Calculated properties

Task: estimate the SCAN result for MoRbSeO6 (P312, No. 149) (remark: doubtful: a missing or small moment may come from starting with too little spin, or none).
Answer: electronic density of states near the Fermi level (within about 0.2 eV) 0.190 states/eV per atom

Task: estimate the PET-MAD-S 1.6 (machine-learned potential) result for VZr2HfN4 (P-6m2, No. 187).
Answer: frequency of the lowest Γ-point optical mode (negative values denote imaginary frequencies) 118.2 cm^-1

Q: What does vdW-DF give for RhRbCs2F6 (R-3, No. 148)?
A: The E_form is -2.80 eV atom⁻¹.

Task: estimate the DFT (PBEsol) result for AlGa3SbAs3 (Amm2, No. 38).
Answer: v_t (polycrystal) 2.769 km s⁻¹ and Θ_D (elastic) 316.7 K

Q: What does rMS-RPBEl give for AgTlSe2 (R-3m)?
A: The volume per atom is 23.5 Å3/atom.
Experiment gives AgTlSe2 (P-31m) a volume of 28.01 Å³/atom (diffraction).

Q: What does DFT (LDA) give for C2Si3 (Imm2, No. 44)?
A: The electronic density of states near the Fermi level (within about 0.2 eV) is 0.297 states/eV per atom.

Q: What does r²SCAN+rVV10 give for stannite-type SnMnCu2Se4 ((001)-plane biaxial strain: +2%, cell clamped out of plane)?
A: The magnetic moment per atom is 0.62 μ_B/atom.

Q: What does DFT (r2SCAN) give for CuGe2P3 (Imm2)?
A: The K_0 is 91 GPa.
Experimentally, CuGe2P3 (E1, F-43m) has a bulk modulus of 86.7 GPa.